Calculated properties

AuIn2 (space group Fm-3m), +0.8% uniaxial strain along [111] / HSE06 hybrid DFT (remark: without LO-TO splitting) / highest zone-center phonon frequency 118 cm-1
rhombohedral aluminum oxide (space group R-3) / r2SCAN meta-GGA (remark: without LO-TO splitting) / highest zone-center phonon frequency 755 cm-1; vs lab value: Al2O3 (corundum, R-3c): highest zone-centre phonon = 751 cm⁻¹ (ceramic, Raman backscattering)
Mg2Hg2S3Se (space group R3m), on the lattice of Mg2Cd2S3Se / r2SCAN meta-GGA (remark: without LO-TO splitting) / highest zone-center phonon frequency 367 cm-1
tetragonal Ti$_4$Ni$_4$In$_2$BiSb (space group I-4), ε$_{biax}$ = -1% in the (001) plane / HSE06 hybrid DFT (remark: without LO-TO splitting) / highest zone-center phonon frequency 275 cm-1
orthorhombic Ti-Co-Ir-Al compound TiCoIrAl (space group Pmmm) / PET-OMat-S (machine-learned potential) (remark: without LO-TO splitting) / highest zone-center phonon frequency 360 cm-1
tetragonal lithium sodium aluminum sulfide (LiNaAl$_2$S$_4$) (space group I-4) / PET-MAD-S 1.6 (machine-learned potential) (remark: without LO-TO splitting) / highest zone-center phonon frequency 438 cm-1
rhombohedral sodium manganese trichloride (space group R-3), ε$_{biax}$ = +1.5% in the (11-20) plane / DFT (PBEsol) (remark: without LO-TO splitting) / highest zone-center phonon frequency 237 cm-1
rhombohedral GeSb$_2$S$_2$Te$_2$ (space group R3m) / DFT-LDA (remark: without LO-TO splitting) / highest zone-center phonon frequency 246 cm-1